DFT results

Task: estimate the PET-OMat-S+D3(BJ) (machine-learned potential) result for Kr (R-3m).
Answer: volume 51.9 A^3/atom

Task: estimate the r2SCAN meta-GGA result for dhcp Al (P63/mmc) (+0.75% biaxial strain in the (0001) plane).
Answer: density of states within about 0.2 eV of the Fermi energy 0.360 states/eV per atom, mean magnitude of the group velocity on the Fermi surface 13.59 10⁵ m/s, strain energy E_s 1.215 meV atom⁻¹ and mean in-plane stress (negative in compression) 1.568 GPa

Q: What does mBEEF give for cubic Ti3Fe4Si (#229) (under 5 GPa pressure)?
A: The density of states within about 0.2 eV of the Fermi energy is 0.095 states/eV per atom.

Task: estimate the PET-OMat-S (machine-learned potential) result for tetragonal V5W4Nb (#123).
Answer: formation energy -0.04 eV/atom

Q: What does r2SCAN meta-GGA give for CoPdSi4 (P4/mmm)?
A: The density of states within about 0.2 eV of the Fermi energy is 0.205 states/eV per atom.

Task: estimate the DFT-LDA result for CsCl-type lead(II) selenide (under 2 GPa pressure).
Answer: volume 23.9 A^3/atom
When PbSe (Fm-3m) at ambient pressure is measured, the volume is 28.71 Å³/atom (diffraction).

Q: What does DFT (PBEsol) give for Li3WO3H3 (R3)?
A: The volume is 9.9 A^3/atom.

Task: estimate the PET-OMat-S (machine-learned potential) result for Zr2VSi2 (P4/mbm).
Answer: K_0 142 GPa

Task: estimate the DFT (PBEsol) result for tetragonal CaBaP (#129).
Answer: D_calc 4.002 g cm⁻³, nearest-neighbor distance averaged over all atoms 3.023 Å, lattice parameter a 4.639 Å, unit-cell parameter c 8.036 Å and mean distance between the phosphorus site and the 9 closest atoms 3.218 Å

Task: estimate the optB88-vdW result for Cd4SnSiO8 (P2/m) (at 6 GPa).
Answer: theoretical E_g 0.66 eV

Task: estimate the r²SCAN+rVV10 result for orthorhombic Co2CaO3 (#65).
Answer: net magnetization 0.60 μ_B/atom

Q: What does r²SCAN+rVV10 give for C2N2O6S2 (C2/c)?
A: The theoretical minimum vertical band gap is 4.146 eV.

Task: estimate the HSE06 hybrid DFT result for tetragonal ordered PbSe0.75Te0.25 (#99).
Answer: theoretical minimum vertical band gap 0.561 eV

Q: What does GAM give for rhombohedral Ir4AgPt2Ru (#166) (constrained to the RuPt2AgCu4 lattice)?
A: The net magnetization is 0.47 μ_B/atom.

Q: What does DFT-LDA give for Hg4Se3S (P-1) (remark: doubtful: it includes the strain energy of another functional's geometry)?
A: The relative energy E_rel (reference: Pm ordering) is -0.381 meV atom⁻¹.

Q: What does LDA (VWN) give for cubic AgPd2Cd (#225)?
A: The density of states within about 0.2 eV of the Fermi energy is 0.260 states/eV per atom and the mean magnitude of the group velocity on the Fermi surface is 8.113 10⁵ m/s.

Task: estimate the r2SCAN meta-GGA result for K3Tl3H4F2 (C2).
Answer: mean distance between the thallium site and the 6 closest atoms 2.766 Å

Q: What does r2SCAN meta-GGA give for tetragonal Hf2La2O5Se2 (#139) ((001) biaxial strain, ε = +0.75%)?
A: The lattice parameter a is 4.081 Å, the unit-cell parameter c is 24.54 Å, the D_calc is 7.092 g cm⁻³, the nearest-neighbor distance averaged over all atoms is 2.314 Å, the shortest bond length from Hf to its first coordination sphere is 1.924 Å and the maximum first-shell Hf–neighbour separation r_max is 2.096 Å.

Task: estimate the DFT (PBEsol) result for RhSnTe (P21/c) (-1.5% biaxial strain in the (010) plane) (remark: doubtful: the gap is so narrow that the bands may be crossed or inverted).
Answer: theoretical minimum vertical band gap 0.369 eV

Task: estimate the HSE06+D3 result for Br3F (Cmc21).
Answer: theoretical minimum vertical band gap 3.138 eV and hole effective mass (harmonic mean over directions) 3.273 mₑ

Q: What does vdW-DF give for Sn4Zn4Te3Se5 (Cmm2) (Cmm2 order with 42% unlike pairs)?
A: The density of states within about 0.4 eV of the Fermi energy is 0.106 states/eV per atom.

Q: What does HSE06 hybrid DFT give for orthorhombic PtPd3CoMo5 (#25)?
A: The density of states within about 0.2 eV of the Fermi energy is 0.556 states/eV per atom, the spin polarization near E_F is 5.88 % and the maximum atom-resolved spin moment is 1.974 μ_B.

Task: estimate the r²SCAN+rVV10 result for orthorhombic CdAl2Co4Mn (#47).
Answer: theoretical E_g 0.00 eV

Q: What does SCAN give for YNi2P2 (P4/nmm)?
A: The density of states within about 0.2 eV of the Fermi energy is 0.318 states/eV per atom.